Simulation summary

trigonal W₂S₃Te [P3m1, trigonal], uniaxially strained by -1% along [11-20] by r2SCAN+D3(BJ) → a 3.247 Å, unit cell dimension c 12.86 Å, volumetric mass density 8.417 g/cm3, average distance from each atom to its closest neighbor 2.458 Å, shortest S–neighbor distance in the first coordination shell 2.401 Å, largest S–ligand distance in the first coordination shell 2.427 Å
monoclinic Sr₂N₂Cl [C2/c, monoclinic], biaxial ε∥ = -2%, (001) plane by r²SCAN → a 14.36 Å, lattice parameter b 4.022 Å, unit cell dimension c 6.872 Å, volumetric mass density 4.092 g/cm3, average distance from each atom to its closest neighbor 2.069 Å, shortest N–neighbor distance in the first coordination shell 1.312 Å
scheelite-type VYO₄ by GGA-PBEsol → a 5.005 Å, unit cell dimension c 11.13 Å, volumetric mass density 4.855 g/cm3, average distance from each atom to its closest neighbor 1.825 Å; vs measured: a = 5.032, c = 11.233 Å (powder, synchrotron X-ray diffraction); VYO4 (I41/amd): density 4.22 g/cm³ (298 K)
trigonal Ga₃PAs₂ [P3m1, trigonal] by r²SCAN → a 3.955 Å, unit cell dimension c 9.692 Å, volumetric mass density 4.933 g/cm3, average distance from each atom to its closest neighbor 2.404 Å, shortest As–neighbor distance in the first coordination shell 2.433 Å, largest As–ligand distance in the first coordination shell 2.453 Å
tetragonal ZnCdTl₂F₆ [P4/mmm, tetragonal], biaxial ε∥ = +2.4%, (001) plane by r²SCAN → a 4.403 Å, unit cell dimension c 8.313 Å, volumetric mass density 7.219 g/cm3, average distance from each atom to its closest neighbor 2.264 Å, shortest F–neighbor distance in the first coordination shell 1.914 Å, largest F–ligand distance in the first coordination shell 2.201 Å
rhombohedral ZrCaN₂ [R-3m, rhombohedral], pressure: 1.5 GPa by r²SCAN → a 3.305 Å, unit cell dimension c 16.77 Å, volumetric mass density 5.003 g/cm3, average distance from each atom to its closest neighbor 2.313 Å, shortest Ca–neighbor distance in the first coordination shell 2.486 Å, largest Ca–ligand distance in the first coordination shell 2.486 Å
monoclinic BiSrBaSbO₆ [Cm, monoclinic] by r²SCAN → a 10.30 Å, lattice parameter b 5.981 Å, unit cell dimension c 6.043 Å, volumetric mass density 7.093 g/cm3, average distance from each atom to its closest neighbor 2.151 Å, angle β between the conventional lattice vectors a and c 125.0 °
tetragonal Rh₂WMg [P4/mmm, tetragonal] by r²SCAN → a 2.874 Å, unit cell dimension c 7.150 Å, volumetric mass density 11.64 g/cm3, average distance from each atom to its closest neighbor 2.694 Å, shortest W–neighbor distance in the first coordination shell 2.682 Å, largest W–ligand distance in the first coordination shell 2.874 Å
trigonal ZrKCsF₆ [P312, trigonal] by r²SCAN → a 6.448 Å, volumetric mass density 3.005 g/cm3, average distance from each atom to its closest neighbor 2.200 Å
rhombohedral Sn₂VS₃Se₃ [R3, rhombohedral], biaxial ε∥ = +2.4%, (0001) plane by r2SCAN+D3(BJ) → a 6.562 Å, unit cell dimension c 17.11 Å, volumetric mass density 4.852 g/cm3, average distance from each atom to its closest neighbor 2.487 Å, shortest Se–neighbor distance in the first coordination shell 2.657 Å, largest Se–ligand distance in the first coordination shell 2.674 Å
monoclinic Au₂AsPO₈ [C2, monoclinic], uniaxially strained by +3.6% along [010] by r²SCAN (remark: doubtful: two programs disagree under PBEsol) → a 7.783 Å, lattice parameter b 5.995 Å, average distance from each atom to its closest neighbor 1.682 Å, shortest As–neighbor distance in the first coordination shell 1.696 Å, largest As–ligand distance in the first coordination shell 1.701 Å
tetragonal Pb₂CdMgP₄ [I-4, tetragonal] by r²SCAN → a 5.992 Å, unit cell dimension c 11.92 Å, volumetric mass density 5.235 g/cm3, average distance from each atom to its closest neighbor 2.568 Å
monoclinic Hg₂Cd₂Mg₂TeS₅ [C2, monoclinic], uniaxially strained by +3% along [010] by HSE → a 5.897 Å, lattice parameter b 18.18 Å, unit cell dimension c 5.896 Å, volumetric mass density 5.056 g/cm3, average distance from each atom to its closest neighbor 2.537 Å, shortest Cd–neighbor distance in the first coordination shell 2.537 Å
cubic AgAuScY [F-43m, cubic] by r²SCAN → a 7.011 Å, volumetric mass density 8.457 g/cm3, average distance from each atom to its closest neighbor 3.036 Å
rhombohedral As₄Se₃ [R-3m, rhombohedral], pressure: 1.5 GPa by r2SCAN+D3(BJ) → a 3.740 Å, unit cell dimension c 38.00 Å, volumetric mass density 5.806 g/cm3, average distance from each atom to its closest neighbor 2.602 Å
cubic In₅Mg₃Pt₄ [P-43m, cubic] by r²SCAN → a 6.344 Å, volumetric mass density 9.284 g/cm3, average distance from each atom to its closest neighbor 2.747 Å
orthorhombic AlInMgO₄ [Imma, orthorhombic] by HSE → a 5.914 Å, lattice parameter b 6.126 Å, unit cell dimension c 8.571 Å, volumetric mass density 4.923 g/cm3, average distance from each atom to its closest neighbor 1.971 Å
orthorhombic IrTi [Cmmm, orthorhombic], biaxial ε∥ = -1.5%, (001) plane by r²SCAN → a 5.848 Å, lattice parameter b 6.740 Å, unit cell dimension c 2.953 Å, volumetric mass density 13.70 g/cm3, average distance from each atom to its closest neighbor 2.641 Å, shortest Ir–neighbor distance in the first coordination shell 2.641 Å
tetragonal Ru₂TaZr [P4/mmm, tetragonal] by r²SCAN → a 3.153 Å, unit cell dimension c 6.645 Å, volumetric mass density 11.92 g/cm3, average distance from each atom to its closest neighbor 2.750 Å
CuAl2-type Fe₂B, pressure: 4 GPa by r²SCAN → a 5.062 Å, unit cell dimension c 4.214 Å, volumetric mass density 7.537 g/cm3, average distance from each atom to its closest neighbor 2.142 Å, shortest Fe–neighbor distance in the first coordination shell 2.160 Å, largest Fe–ligand distance in the first coordination shell 2.702 Å; vs measured: Fe2B (I4/mcm) at ambient pressure: a = 5.11 Å; Fe2B (tetragonal, I4/mcm) at ambient pressure: density 7.3 g/cm³
BiSb3Se6 [Pm] by r2SCAN+D3(BJ) → a 7.060 Å, lattice parameter b 4.050 Å, unit cell dimension c 9.980 Å, volumetric mass density 6.274 g/cm3, average distance from each atom to its closest neighbor 2.778 Å, angle β between the conventional lattice vectors a and c 103.6 °
trigonal Zn₃Cd₃S₂Se₄ [P3m1, trigonal] by r²SCAN → a 4.090 Å, unit cell dimension c 20.36 Å, volumetric mass density 5.142 g/cm3, average distance from each atom to its closest neighbor 2.469 Å
PdRuF6 [R-3], -1% biaxial strain in the (0001) plane by r²SCAN → a 4.980 Å, unit cell dimension c 14.31 Å, volumetric mass density 5.208 g/cm3, average distance from each atom to its closest neighbor 1.953 Å, shortest Pd–neighbor distance in the first coordination shell 2.155 Å, largest Pd–ligand distance in the first coordination shell 2.155 Å
white tin (Sn), uniaxially strained by -3% along [110] by r²SCAN → a 5.801 Å, unit cell dimension c 3.236 Å, volumetric mass density 7.245 g/cm3, average distance from each atom to its closest neighbor 3.011 Å, shortest Sn–neighbor distance in the first coordination shell 3.011 Å, largest Sn–ligand distance in the first coordination shell 3.236 Å; vs measured: unstrained Sn (white tin, I41/amd): density 7.3 g/cm³ (293 K); unstrained Sn (β (white tin, tetragonal), I41/amd): a = 5.832, c = 3.181 Å (298 K)